| formula | symmetry | case | theory | remark | highest-frequency Γ mode without LO–TO splitting [1/cm] | measured |
|---|---|---|---|---|---|---|
| AlSb | Cmcm | +3% uniaxial strain along [010], other dimensions held | PBEsol | without LO-TO splitting | 250 | unstrained AlSb (F-43m): highest zone-centre phonon 319 cm⁻¹ (infrared reststrahlen reflectivity) |